{"formula": "In5Sn7", "sg": "I4mm, no. 107", "xc": "PET-MAD-S 1.6 (machine-learned potential)", "remark": "without LO-TO splitting", "highest zone-center phonon frequency [cm⁻¹]": 149}
{"formula": "AsRh2", "sg": "Fm-3m, no. 225", "xc": "DFT (PBEsol)", "volume [Å³ per atom]": 15.3}
{"formula": "ZrNBr (zirconium nitride bromide)", "sg": "Pmmn, no. 59", "xc": "GW (G₀W₀@PBE)", "theoretical band gap [eV]": 2.88}
{"formula": "AuPd", "sg": "R-3m, no. 166", "case": "under biaxial strain of -0.5% in the (10-10) plane", "xc": "EAM (force field)", "energy relative to the unstrained cell [meV/atom]": 0.449, "mean in-plane stress, positive in tension [GPa]": -0.903}
{"formula": "AuAg4", "sg": "Ccce", "xc": "DFT (PBEsol)", "volume [Å³ per atom]": 18.6}
{"formula": "Ge6SiSn5", "sg": "P31m, no. 157", "case": "under biaxial strain of +2% in the (0001) plane", "xc": "DFT (PBE)", "strain normal to the (0001) plane [%]": -0.681}
{"formula": "AgTeTl", "sg": "Pnma, no. 62", "xc": "DFT (PBEsol)", "mean electron effective mass [electron masses]": 0.17}
{"formula": "Lu2Rh2NiGe5", "sg": "Ibam", "xc": "DFT (PBE)", "largest spin moment on one atom [μB]": 0.000}
{"formula": "ordered Al0.75In0.25N", "sg": "Cm, no. 8", "xc": "r2SCAN meta-GGA", "volume [Å³ per atom]": 11.6}
{"formula": "CoCuNi", "sg": "I4mm, no. 107", "xc": "DFT-LDA", "density of states within about 0.2 eV of the Fermi level [states/eV per atom]": 0.939, "mean Fermi velocity [10⁵ m/s]": 3.042, "spin polarisation near the Fermi level [%]": -60.39, "largest spin moment on one atom [μB]": 1.475}
{"formula": "AuNi5Sn2", "sg": "Amm2, no. 38", "case": "at the lattice parameters of Cu5AuSn2", "xc": "DFT (PBEsol)", "mean distance to the nearest neighbour [Å]": 2.644, "mean distance from the Ni site to its 12 nearest neighbours [Å]": 2.746}
{"formula": "C2MnO6", "sg": "P2_1/c, no. 14", "case": "under biaxial strain of +1.2% in the (001) plane", "xc": "PBE+D3(BJ)", "volume [Å³ per atom]": 14.2, "experiment": "unstrained C2MnO6 (C2/c): volume = 14.68 Å³/atom (diffraction)"}